DFT results

Cl1 I5 Zr2 [#38] was studied in vdW-DF3-opt2, where its average volume per atom equals 36.5 Å^3/atom. B1 C1 Mg4 [#156] was studied in TM, where its average volume per atom equals 14.5 Å^3/atom. Al1 C1 Ti1 W1 [#187] was studied in r²SCAN, where its average volume per atom equals 13.4 Å^3/atom. Within HSE, N2 O1 Sc1 Ta1 [#99] is found to have an average volume per atom of 14.1 Å^3/atom. Ge2 N2 O1 [#36] (+2% uniaxial strain along [010]) was studied in PET-OMat-S (machine-learned potential), where its average volume per atom equals 14.4 Å^3/atom. In experiments on unstrained Ge2 N2 O1 (Cmc21), the volume is 13.68 Å³/atom (diffraction). D03-ordered triiron aluminide (-0.75% uniaxial strain along [110]) was studied in MEAM (force field), where its average volume per atom equals 11.9 Å^3/atom. Within r²SCAN, As4 In7 P2 Sb1 [#160] (at 2 GPa) is found to have an average volume per atom of 27.7 Å^3/atom. Mn1 Pd1 Pt1 Zn1 [#216] (at 4 GPa) was studied in GGA-PBEsol, where its average volume per atom equals 13.8 Å^3/atom. Ni1 Pd4 [#166] (spins ferromagnetic) was studied in r²SCAN, where its average volume per atom equals 14.3 Å^3/atom. Within PET-OMat-S (machine-learned potential), Ge2 Ni2 Pd1 Rh1 [#99] is found to have an average volume per atom of 13.5 Å^3/atom. Within r²SCAN, Cu1 Ru1 Zn2 [#123] is found to have an average volume per atom of 13.0 Å^3/atom. In1 Mn1 Si1 [#62] was studied in MACE-MPA-0 (machine-learned potential) (remark: doubtful: it relaxed to a cell whose proportions differ from the given one's by over 8%), where its average volume per atom equals 16.8 Å^3/atom.